According to PBE+D3(BJ), a 2D sheet of ordered Hf₀.₇₅Zr₀.₂₅SSe [No. 6] (1-layer) has a VBM depth below vacuum of 5.76 eV.
According to hybrid DFT (HSE06), the (100) surface of ordered In₀.₄Al₀.₆P [No. 44] (6.0 Å thick film) has a VBM depth below vacuum of 5.97 eV.
At the DFT (PBEsol) level, the (100) surface of PbSbO2Cl [Cmcm] (5.7 Å film) shows a VBM depth below vacuum of 6.41 eV.
At the revTPSS level, the (110) surface of ordered Al₀.₅In₀.₅N [No. 123] (4.4 Å thick film) shows a VBM depth below vacuum of 3.73 eV.
According to DFT (PBEsol), the (010) surface of Li₂PdO₂ [No. 71] (5.7 Å thick film) has a VBM depth below vacuum of 4.15 eV.
At the DFT (PBEsol) level, the (100) surface of ordered PbS₀.₄Se₀.₆ [No. 139] (8.5 Å thick film) shows a VBM depth below vacuum of 4.62 eV.
According to DFT (PBE), the (010) surface of baddeleyite TiO₂ (4.9 Å thick film) has a VBM depth below vacuum of 6.66 eV. In experiments on TiO2 (phase not stated), the ionisation energy is 7.3 eV.
At the DFT (PBE) level, a 2D sheet of ordered ScSbSe₀.₅S₁.₅Te (remark: doubtful) shows a VBM depth below vacuum of 6.04 eV.
According to DFT (PBE), mercury-site aluminum in a sheet of HgSO₄ (1/4 substitution) (remark: doubtful) has a VBM depth below vacuum of 6.60 eV.
According to DFT (PBE), the (111) surface of Cu2O [Pn-3m] (12.2 Å film) has a VBM depth below vacuum of 4.78 eV. When it is measured, the ionisation energy is 5.78 eV ((111) face, 90 K, 6 eV laser photoemission).
According to r²SCAN+D4, the (112̄0) surface of ordered Hg₀.₅Zn₀.₅S₀.₅Se₀.₅ [No. 156] (10.1 Å thick film) has a VBM depth below vacuum of 5.74 eV.
At the hybrid DFT (HSE06) level, a 2D sheet of α-GeSe [No. 62] (number of layers: 2) shows a VBM depth below vacuum of 4.85 eV. In experiments on GeSe (orthorhombic (GeS-type, Pnma)), the ionisation energy is 5.47 eV (photoemission).
According to HSE06@PBE, the (010) surface of InGa₂P₃ [No. 44] (17.7 Å thick film) has a VBM depth below vacuum of 5.68 eV.
According to HSE03, the (001) surface of diamond-cubic Ge [No. 227] (H-terminated 13.0 Å slab) has a VBM depth below vacuum of 4.90 eV.
According to DFT (PBE), the (112̄0) surface of Sc₂CS [No. 156] (5.7 Å thick film) has a VBM depth below vacuum of 3.51 eV.
According to DFT-LDA, a sheet of r-BN [R3m] (2 layers) (remark: doubtful) has a VBM depth below vacuum of 5.98 eV.